Simulation summary

Task: estimate the HSE06@PBE result for tetragonal In2GaP3 [I-4m2, #119] (-3% (110) biaxial strain).
Answer: calculated band gap 1.62 eV

Task: estimate the PW91 result for tetragonal PbTiO3 (uniaxial strain ∥ [001]: -0.8%).
Answer: calculated band gap 1.93 eV

Task: estimate the PW91 result for trigonal Zr2S3Se [P3m1, #156].
Answer: calculated band gap 0.48 eV

When WMoS2Se2 (alloy, P63/mmc) is measured, the optical gap is 1.74 eV (nanostructure, UV-Vis absorbance).
Q: What does GFN1-xTB (tight binding) give for WMoS2Se2 [P-6m2] (+1% uniaxial strain along [1-100])?
A: The calculated band gap is 1.28 eV.

Q: What does PBE0 give for monoclinic SnGeTe2 [Cm, #8] ((001) biaxial strain, ε_∥ = +2.25%, ε_⊥ = 0)?
A: The calculated band gap is 1.16 eV.

Task: estimate the HSE06@PBE result for LaOF [F-43m].
Answer: calculated band gap 7.13 eV

Task: estimate the GGA-PBEsol result for orthorhombic perovskite SrZrO3 [Pnma, #62] (uniaxial strain ∥ [010]: -1.5%).
Answer: calculated band gap 3.79 eV

Q: What does GGA-PBEsol give for monoclinic GeSi2O6 [C2, #5] (uniaxial strain ∥ [001]: +1.2%)?
A: The calculated band gap is 4.67 eV.

Q: What does rev-vdW-DF2 give for monoclinic TaMo7 [C2/m, #12] (P = 16 GPa)?
A: The calculated band gap is 0.00 eV.

Task: estimate the HSE result for CdPbSSe [R3m].
Answer: calculated band gap 1.90 eV

Task: estimate the GGA-PBE result for high-temperature LaBO3 (uniaxial strain ∥ [001]: -1%).
Answer: calculated band gap 4.12 eV

Measurements on HfTiO4 (orthorhombic, Pbcn) find an optical gap of 3.42 eV (film, as deposited, indirect allowed transition, XPS Hf:Ti 0.48:0.52, optical absorption).
Q: What does HSE give for tetragonal HfTiO4 [I4_1/amd, #141]?
A: The calculated band gap is 5.26 eV.

Task: estimate the GGA-PBEsol result for tetragonal LiCuF2 [P4/mmm, #123] (remark: doubtful: it relaxed to a cell whose proportions differ from the given one's by over 8%).
Answer: calculated band gap 0.00 eV

When Mg2Ge (Fm-3m) is measured, the band gap is 0.54 eV (antifluorite, 298 K).
Q: What does LDA give for antifluorite Mg2Ge [Fm-3m, #225] (remark: doubtful: the gap is so narrow that the bands may be crossed or inverted)?
A: The calculated band gap is 0.10 eV.

Q: What does GGA-PBEsol give for tetragonal PdGa2 [I4/mcm, #140]?
A: The calculated band gap is 0.00 eV.

In the lab, unstrained MoO3 (orthorhombic alpha-MoO3, Pnma) shows a band gap of 3.2 eV.
Q: What does rev-vdW-DF2 give for orthorhombic MoO3 [Cmcm, #63] (+2.4% strain along [001], no Poisson relaxation) (remark: doubtful: the gap is so narrow that the bands may be crossed or inverted)?
A: The calculated band gap is 0.03 eV.

Experiment gives GaP (P63mc) a band gap of 2.19 eV (nanostructure, film, 10 K, photoluminescence excitation).
Task: estimate the B3LYP result for wurtzite GaP.
Answer: calculated band gap 2.66 eV

Q: What does LAK give for monoclinic GeSi5N8 [Pm, #6]?
A: The calculated band gap is 4.82 eV.

Q: What does HSE06@PBE give for trigonal HfSiC2 [P3m1, #156]?
A: The calculated band gap is 1.50 eV.

Task: estimate the AM05 result for monoclinic TaNbO5 [P2_1/m, #11].
Answer: calculated band gap 1.90 eV

Experiment gives unstrained GaN (P63mc) a band gap of 3.5 eV (bulk).
Task: estimate the RPBE result for wurtzite GaN [P63mc] (+0.8% biaxial strain in the (11-20) plane).
Answer: calculated band gap 1.88 eV

Q: What does GW (G₀W₀@PBE) give for rhombohedral InGaSe2 [R3m, #160] (+3% (0001) biaxial strain) (remark: doubtful: the step to a band edge, which was taken from another method's bands, may not hold here)?
A: The calculated band gap is 0.00 eV.

Q: What does HSE06@PBE give for trigonal CdZnTe2 [P3m1, #156]?
A: The calculated band gap is 1.35 eV.

Task: estimate the GW (G₀W₀@PBE) result for cubic Na4Br3Cl [Pm-3m, #221].
Answer: calculated band gap 7.03 eV